Calculated properties

Compound & Space group & System & Theory & Remark & Result & measured \\
\hline
SrCa2YSe4 & P2/m & - & HSE & - & density of states within about 0.4 eV of the Fermi level 0.243 states/eV per atom & - \\
RuMn$_3$S$_6$ & R$\bar{3}$ & $\mathrm{Vac_{Mn}}$[0] (site 1 of 2), simulation box of 30 atoms & HSE & not the ground state & density of states within about 0.4 eV of the Fermi level 0.254 states/eV per atom; spin polarisation near the Fermi level 88.28 %; net spin moment of the cell 26 μB; largest spin moment on one atom 3.761 μB & - \\
LuPd$_4$ & I4/m & - & BEEF-vdW & - & density of states within about 0.4 eV of the Fermi level 0.439 states/eV per atom & - \\
Ta$_2$Mn$_7$FeCd$_2$ & Pm & - & HSE & - & density of states within about 0.4 eV of the Fermi level 0.305 states/eV per atom; spin polarisation near the Fermi level 9.44 %; largest spin moment on one atom 3.435 μB & - \\
Co$_2$AlSi$_2$ & P$\bar{3}$m1 & - & MS-B86bl & - & density of states within about 0.4 eV of the Fermi level 0.325 states/eV per atom & - \\
TiNbSi4 & C2/m & neutral Nb vacancy, 36-atom cell & GGA-PBEsol & - & density of states within about 0.4 eV of the Fermi level 0.330 states/eV per atom & - \\
Mg$_2$InRu$_3$Co$_6$C$_3$ & C2/m & - & r²SCAN & - & density of states within about 0.4 eV of the Fermi level 0.552 states/eV per atom; spin polarisation near the Fermi level -52.15 %; largest spin moment on one atom 1.072 μB & - \\
FePd3 & P63/mmc & - & HISS & doubtful: the cells may be in different spin or electronic states, so their differences needn't come from the stated change & density of states within about 0.4 eV of the Fermi level 0.325 states/eV per atom; spin polarisation near the Fermi level -40.61 %; largest spin moment on one atom 3.898 μB & FePd3 (ordered AuCu3 type, Pm-3m): ordered moment = 2.73 μB (for Fe) \\
Cu4Zn3 & I4/mmm & neutral Cu vacancy (next to 8 Cu and 6 Zn), 35-atom cell & r²SCAN & - & density of states within about 0.4 eV of the Fermi level 0.271 states/eV per atom & - \\
MgTi$_2$Rh$_3$ & P4/mmm & $\mathrm{Vac_{Rh}}$[0] (next to 4 Mg, 6 Rh and 4 Ti), simulation box of 24 atoms & HSE & - & density of states within about 0.4 eV of the Fermi level 0.458 states/eV per atom & - \\
V$_2$Mo & Fd$\bar{3}$m & neutral vanadium antisite on the Mo site, simulation box of 24 atoms & MS1 & - & density of states within about 0.4 eV of the Fermi level 0.714 states/eV per atom & - \\
CaMg$_4$Ag$_2$ & P4$_2$/mnm & $\mathrm{N_{i}}$[0], simulation box of 28 atoms & r²SCAN & - & density of states within about 0.4 eV of the Fermi level 0.378 states/eV per atom & - \\